Computed values

Formula & Space group & System & Functional & Remark & Result & measured \\
\hline
MnRu2Li & R-3m & at 9 GPa & DFT-PBEsol & - & volume 11.4 Å³ per atom & - \\
PdSi4 & Ccce, no. 68 & - & DFT-r2SCAN & - & enthalpy of formation 0.12 eV atom⁻¹ & - \\
BaPdP & P63/mmc & - & DFT-PBEsol & - & C33 109.2 GPa; C44 29.72 GPa; Voigt-Reuss-Hill Poisson ratio ν_VRH 0.324; longitudinal wave velocity of the polycrystalline aggregate 4.269 km s⁻¹; shear sound speed (polycrystalline) 2.180 km s⁻¹; Debye temperature from elastic constants 253.4 K & - \\
Sn3Ge3Se5Te & P4mm, no. 99 & - & DFT-HSE06 & doubtful: it includes the strain energy of another functional's geometry & enthalpy of formation -0.24 eV atom⁻¹ & - \\
Sr2CaIrS6 & P21/c & - & DFT-r2SCAN & - & average distance from the S site to the atoms in its nearest-neighbour shell 2.321 angstrom & - \\
LuY2Fe9 & R-3m, no. 166 & - & DFT-PBEsol & - & D(E) averaged from about 0.4 eV below to about 0.4 eV above E_F 1.051 states/eV per atom; degree of spin polarisation around E_F -11.72 %; highest spin moment of any atom 1.873 μB & - \\
SnSiGeO6 & P1, no. 1 & (010)-plane biaxial strain: +1.6% & DFT-r2SCAN & doubtful & hole effective mass m_h* harmonically averaged over directions 4.377 m0 & - \\
Ti5Ru3 & P4/mmm, no. 123 & +2.4% biaxial strain parallel to (100), zero out-of-plane strain & DFT-PBEsol & - & D(E) averaged from about 0.2 eV below to about 0.2 eV above E_F 0.764 states/eV per atom; total energy per atom referenced to zero strain 22.97 meV per atom; average of the two in-plane principal stresses (tension taken as positive) 9.900 GPa & - \\
C4H4N2O3 & P-1, no. 2 & at a pressure of 3 GPa & r2SCAN+D4 & - & volume 7.9 Å³ per atom & C4H4N2O3 (P-1) at ambient pressure: volume = 9.08 Å³/atom (150 K, diffraction) \\
Cu2SiSe3 & Cm, no. 8 & ordered, space group Cm, 56% unlike pairs & DFT-PBEsol & doubtful: it relaxed to a cell whose proportions differ from the given one's by over 8% & optical reflectance for 589 nm light 33.11 %; refractive index at a wavelength of 589 nm 3.431; 589 nm extinction coefficient 0.941; refractive index at a wavelength of 193 nm 2.225; 193 nm extinction coefficient 2.004 & - \\
C4H8N3O4As & P1, no. 1 & at a pressure of 0.5 GPa & rVV10 & - & computed band gap 3.26 eV & - \\
CdNb2O6 & C2/m & -3.6% biaxial strain in the (001) plane & LAK & - & median photon energy of the optical transitions 8.081 eV & - \\
MgZn6S7 & R3m, no. 160 & - & DFT-PBEsol & - & m_e* 0.18 m0 & - \\
Ti4NbGa3 & I4/mmm, no. 139 & - & DFT-PBEsol & - & D(E) averaged from about 0.2 eV below to about 0.2 eV above E_F 0.477 states/eV per atom & - \\
C4H8N10O8 & P-1, no. 2 & (010)-plane biaxial strain: +1.6% & r2SCAN+rVV10 & - & volume 9.5 Å³ per atom & unstrained C4H8N10O8 (P-1): volume = 9.79 Å³/atom (296 K, diffraction) \\
LiLa2AuO2Te2 & P-4m2, no. 115 & lattice parameters set to LiLa2AuO2Se2 values & GW (G0W0@HSE06) & - & computed direct gap E_g,dir 2.464 eV & - \\